First-principles data

With PET-OMat-S (machine-learned potential), we obtain for zinc-blende InSb [F-43m] a shear modulus (Hill average) of 16.38 GPa, a Young's modulus (Hill average) of 42.90 GPa, an elastic constant C11 of 50.09 GPa, an elastic constant C12 of 31.17 GPa, an elastic constant C44 of 23.66 GPa and a Poisson's ratio (Hill average) of 0.309. When it is measured, the shear modulus is 22.1 GPa (isotropic average of measured elastic constants), the Young's modulus is 61.9 GPa (zincblende, isotropic polycrystal average), the C11 is 67.2 GPa (zincblende, 298 K), the C12 is 36.7 GPa (single crystal, 298 K, adiabatic), the C44 is 30.2 GPa (cubic, single crystal, 298 K) and the Poisson's ratio is 0.27 (sphalerite).

With MACE-MPA-0 (machine-learned potential), we obtain for CGeOSSi [Cc, no. 9] a shear modulus (Hill average) of 32.01 GPa, a Young's modulus (Hill average) of 77.93 GPa, a highest zone-centre vibration of the computed cell of 809.0 cm⁻¹, an energy of mixing from Ge2COS and Si2COS in the Cc structure of -12.74 meV/atom, a Poisson's ratio (Hill average) of 0.217 and a longitudinal speed of sound in a polycrystal of 5.334 km/s.

With DFT-PBEsol, we obtain for beta-N<sub>4</sub>Sn<sub>3</sub> a shear modulus (Hill average) of 31.37 GPa, a Young's modulus (Hill average) of 86.27 GPa, an elastic constant C11 of 142.8 GPa, an elastic constant C12 of 108.9 GPa, an elastic constant C13 of 71.43 GPa and an elastic constant C33 of 257.8 GPa. When N4Sn3 (γ, spinel, Fd-3m) is measured, the shear modulus is 64 GPa (nanoindentation).

With MACE-MPA-0 (machine-learned potential), we obtain for AsCu<sub>5</sub>O<sub>10</sub>Sb [P1, no. 1] a shear modulus (Hill average) of 23.60 GPa, a Young's modulus (Hill average) of 61.33 GPa, a highest zone-centre vibration of the computed cell of 717.2 cm⁻¹, a Poisson's ratio (Hill average) of 0.299, a longitudinal speed of sound in a polycrystal of 3.982 km/s and a transverse speed of sound in a polycrystal of 2.131 km/s.

With rigid-ion Morse (force field), we obtain for Ca6CoNiTi2O12 [R32] a shear modulus (Hill average) of 57.95 GPa, a Young's modulus (Hill average) of 148.8 GPa, a highest zone-centre vibration of the computed cell of 800.5 cm⁻¹, an energy of mixing from Ca3NiTiO6 and Ca3CoTiO6 in the R-3c structure of 0.056 meV/atom, a Poisson's ratio (Hill average) of 0.284 and a longitudinal speed of sound in a polycrystal of 6.922 km/s.

With PBE+D3(BJ), we obtain for SSe<sub>3</sub>TaW [P3m1, no. 156] a shear modulus (Hill average) of 35.80 GPa, a Young's modulus (Hill average) of 88.84 GPa, an elastic constant C11 of 185.1 GPa, an elastic constant C12 of 51.48 GPa, an elastic constant C13 of 10.75 GPa and an elastic constant C33 of 70.19 GPa.

With SevenNet-0 (machine-learned potential), we obtain for CoMnScTa [P4mm, no. 99] a shear modulus (Hill average) of 28.92 GPa, a Young's modulus (Hill average) of 82.39 GPa, an elastic constant C11 of 237.2 GPa, an elastic constant C12 of 159.5 GPa, an elastic constant C13 of 156.7 GPa and an elastic constant C33 of 223.1 GPa.

With EAM (force field), we obtain for CoFePd [I4mm, no. 107] a shear modulus (Hill average) of 44.97 GPa, a Young's modulus (Hill average) of 123.7 GPa, an elastic constant C11 of 257.9 GPa, an elastic constant C12 of 112.9 GPa, an elastic constant C13 of 160.4 GPa and an elastic constant C33 of 159.3 GPa.